{"compound": "ScRuIn", "space_group": "P-62m", "method": "r2SCAN meta-GGA", "cell volume per atom [Å³ per atom]": 18.6}
{"compound": "titanite-type CaSi2O5", "method": "r2SCAN+rVV10", "cell volume per atom [Å³ per atom]": 10.0, "expt.": "volume = 10.00 Å³/atom (diffraction)"}
{"compound": "LiY(SeO4)2", "space_group": "I-4", "method": "PBE0", "cell volume per atom [Å³ per atom]": 11.6}
{"compound": "AgAlSeS", "space_group": "Cc", "method": "HSEsol", "cell volume per atom [Å³ per atom]": 22.3}